DFT results

- CdZn3S3Te (P3m1): Stillinger-Weber (force field) min. optical phonon freq. at Γ (imag. as negative) 57.01 cm-1
- YMn2Ge2 (I4/mmm): BEEF-vdW near-Fermi-level density of states (DOS, window half-width ≈ 0.2 eV) 0.595 states/eV per atom, spin polarization near the Fermi level -30.89 %, largest on-site spin moment 2.222 Bohr magnetons; vs measured: ordered moment = 2.23 μB (for Mn, 2 K, neutron powder diffraction)
- Au2MgSiTe4 (I-4): r²SCAN formation energy from the elements -0.3 eV atom⁻¹
- CdSn2ZnTe4 (C2/m): LDA formation energy from the elements -0.2 eV atom⁻¹
- YCo2Sn (I4/mmm), lattice fixed to that of YRh2Sn: PBEsol net spin moment 0.3 Bohr magnetons per atom
- pyrochlore Lu2Ti2O7 (Fd-3m), at 4.5 GPa: r²SCAN min. optical phonon freq. at Γ (imag. as negative) 26.97 cm-1, mean electronic dielectric constant ε_∞ 5.471, directionally averaged long-wavelength refractive index 2.339, birefringence (n_e − n_o) 0.000
- Sr3CaCl4Br4 (Cm): PBEsol electron band mass 0.36 m_e
- SnHgTeSe (Cm): PBEsol+U (remark: doubtful: the gap is so narrow that the bands may be inverted) electron band mass 0.31 m_e
- YSc4AlN6 (Pmmm): LDA mean atomic volume 11 Å3/atom
- Ca3Cu2Zn2P4 (P-3m1), -1.5% [0001] uniaxial strain: r²SCAN min. optical phonon freq. at Γ (imag. as negative) 63.28 cm-1
- half-Heusler CoNbSb (F-43m): r²SCAN mass per unit volume 8.673 g/cc, average nearest-neighbor distance ⟨d_NN⟩ 2.572 Å, lattice parameter along the a axis 5.940 Å, Nb-site bond length averaged over the 4 nearest neighbours 2.572 Å; vs measured: density = 8.853 g/cm³ (half-Heusler, polycrystal, from lattice constant, hot pressed at 1000 C, X-ray density), a = 5.897 Å (half-Heusler, JCPDS reference card, X-ray diffraction)
- Sr2PdCu (R3m): MACE-MPA-0 (machine-learned potential) elastic stiffness c44 6.68 GPa, Poisson's ratio (Hill) 0.289, polycrystalline P-wave velocity 2.782 km/s, aggregate shear-wave velocity V_S 1.517 km/s, Debye temperature from elastic constants 157.1 K
- Sr3PbSe4 (Pmmm): PBEsol aggregate shear-wave velocity V_S 2.245 km/s, Debye temperature from elastic constants 240.3 K
- Hf2PSe2 (R-3m): BEEF-vdW near-Fermi-level density of states (DOS, window half-width ≈ 0.2 eV) 0.292 states/eV per atom, VRH shear modulus G 19.68 GPa, aggregate Young's modulus Y (VRH) 48.66 GPa, elastic stiffness c11 137.0 GPa, elastic stiffness c12 32.08 GPa, elastic stiffness c13 5.99 GPa
- Ba3SiSe5 (I4/mcm): MACE-MPA-0 (machine-learned potential) (remark: without LO-TO splitting) maximum zone-center phonon frequency (no LO-TO splitting) 429 cm-1
- Hf3SiC (Cmcm): HSE12s mean atomic volume 16 Å3/atom
- corundum vanadium(III) oxide, (11-20)-plane biaxial strain: +1%: mBEEF net spin moment 0.8 Bohr magnetons per atom
- CuZnHgBTe4 (I-4): PBEsol formation energy from the elements 0.0 eV atom⁻¹
- In3Al2P4Sb (Imm2), lattice fixed to that of In3Al2P4As: DSH+SOC theoretical minimum direct band gap 1.391 eV
- SrMgO2 (P4/nmm): PBEsol+D3(BJ) formation energy from the elements -2.9 eV atom⁻¹
- Zr4W (I4/m), on the lattice of Ta4W: r²SCAN min. optical phonon freq. at Γ (imag. as negative) 121.1 cm-1
- Ba2TlNbO6 (I4/m): SevenNet-0 (machine-learned potential) B_0 117 GPa
- Ga4N3As (P3m1): MS-PBEl near-Fermi-level density of states (DOS, window half-width ≈ 0.2 eV) 0.100 states/eV per atom
- CaAgBi (P63mc): r²SCAN (remark: without LO-TO splitting) maximum zone-center phonon frequency (no LO-TO splitting) 203 cm-1